Calculations on Hg3Be3Se4Te2 (P3m1) with DFT-r2SCAN (remark: doubtful: differences from other cells or methods may come from unequal k-meshes, smearings or other settings; without LO-TO splitting) yield a top optical phonon of 543 cm-1.

With DFT-PBEsol, we obtain for GeSi7 (Cm) a lowest optical phonon at the zone centre (negative if imaginary) of 89.41 cm⁻¹.

With PET-OMat-S+D3(BJ) (machine-learned potential), we obtain for Br6CsIn2Rb (Cm) a bulk modulus of 8 GPa.

Calculations on Ge5SSe3Te (R3m) (+1% (0001) biaxial strain) with DFT-HSE06 yield a calculated band gap of 0.65 eV.

Calculations on Cu3Sn (P63/mmc) (-1% biaxial strain in the (0001) plane) with DFT-r2SCAN yield a volume of 13.9 Å³/atom. As measured, unstrained Cu3Sn (Cmcm) has a volume of 14.29 Å³/atom (293 K, diffraction).

With DFT-PBEsol, we obtain for Ca2AuPd (Fm-3m) a density of states within about 0.2 eV of the Fermi level of 0.467 states/eV per atom.

Calculations on hexagonal InGaO3 (P63/mmc) (-0.8% biaxial strain in the (11-20) plane) with optPBE-vdW yield an energy relative to the unstrained cell of 1.308 meV/atom and a mean in-plane stress, positive in tension of -1.962 GPa.

With PET-MAD-S 1.6 (machine-learned potential), we obtain for Cd2ZnF6 (P-3m1) a shear modulus (Hill average) of 26.89 GPa, a Young's modulus (Hill average) of 74.93 GPa, an elastic constant C11 of 137.1 GPa, an elastic constant C12 of 97.95 GPa, an elastic constant C13 of 101.0 GPa and an elastic constant C33 of 201.6 GPa.

Calculations on FLi (-0.8% (110) biaxial strain) with DFT-HSE06 yield a calculated band gap of 11.56 eV. In experiments on unstrained FLi (Fm-3m), the band gap is 14.2 eV (bulk).

With DFT-r2SCAN, we obtain for Ga4Se5S (Cm) a volume of 27.2 Å³/atom.

Calculations on Ga2InP3 (I-4m2) (external pressure of 4 GPa) with GFN1-xTB (tight binding) yield a volume of 22.3 Å³/atom.

With DFT-PBEsol, we obtain for MoSi4Ti3 (Pmm2) a volume of 14.5 Å³/atom.

With N12, we obtain for N7Sc6Y (I4/mmm) an energy of formation of -1.69 eV/atom.

Calculations on AlMg5Pd (P4/mmm) with DFT-HSE06 yield a lowest optical phonon at the zone centre (negative if imaginary) of 119.8 cm⁻¹.

With MACE-MPA-0 (machine-learned potential), we obtain for CaLaRuCu (Amm2) a volume of 23.4 Å³/atom.

Calculations on AlAs2In3Sb2 (R3m) (-1.2% (0001) biaxial strain) with MACE-MPA-0 (machine-learned potential) (remark: without LO-TO splitting) yield a top optical phonon of 312 cm-1.

With DFT-PBEsol, we obtain for coloradoite (HgTe) (-4.5% (001) biaxial strain) a volume of 33.4 Å³/atom. Experimentally, unstrained HgTe (F-43m) has a volume of 34.01 Å³/atom (diffraction).

Calculations on Mg2Pb3S3Se2 (R-3m) (-2% biaxial strain in the (10-10) plane) with DFT-HSE06 (remark: without LO-TO splitting) yield a top optical phonon of 311 cm-1.

Calculations on NiRhSr (Imma) with DFT-HSE06 yield an energy of formation of -0.13 eV/atom.

Calculations on Cu2GeP2SiZr2 (P-4m2) with DFT-r2SCAN yield a density of states within about 0.2 eV of the Fermi level of 0.137 states/eV per atom.

Calculations on Ir2Sn2Zn (P-3m1) with LDA+SOC yield a calculated band gap of 0.00 eV.

Calculations on LaAuSO2 (P21) (-1.2% biaxial strain in the (001) plane) with DFT-HSE06 (remark: without LO-TO splitting) yield a top optical phonon of 623 cm-1.

Calculations on InS (Pnnm) (-1.2% (100) biaxial strain) with DFT (LDA) (remark: doubtful: the result may owe much to the strain of another method's geometry) yield a calculated smallest direct gap of 1.692 eV. In the lab, unstrained InS (orthorhombic, Pnnm) shows a smallest direct gap of 2.58 eV (single crystal, 10 K, optical absorption).

With revTPSS, we obtain for La2P4ScZr (P2/m) a density of states within about 0.2 eV of the Fermi level of 0.245 states/eV per atom.